Computed values

## La₂YAlO₆ in P4/mmm, #123
HSE03 results
computed band-gap energy: 2.99 eV

## 2H-AlP
GW (G0W0 from PBE) results
computed band-gap energy: 2.75 eV
expt.: AlP (F-43m): band gap = 2.45 eV (300 K, indirect absorption edge)

## ZrSnSe₄ in P3̄m1, #164
r2SCAN results
computed band-gap energy: 0.65 eV

## Pb3ZrTi2O9 in Cm, +1% biaxial strain in the (001) plane
PBEsol0 results
computed band-gap energy: 4.13 eV

## cubic LaAlO3 in Pm-3m, +0.8% biaxial strain in the (001) plane
PBE results
computed band-gap energy: 3.42 eV
expt.: unstrained LaAlO3 (perovskite): band gap = 5.6 eV (d-state bandgap)

## MgHgSe₂ in P4̄m2, #115
HSEsol results
computed band-gap energy: 1.51 eV

## SiPI in P3m1, #156, lattice parameters set to SiAsI values
LDA results
computed band-gap energy: 0.00 eV

## In₂PAs in Pm, #6
r²SCAN0 results
computed band-gap energy: 1.76 eV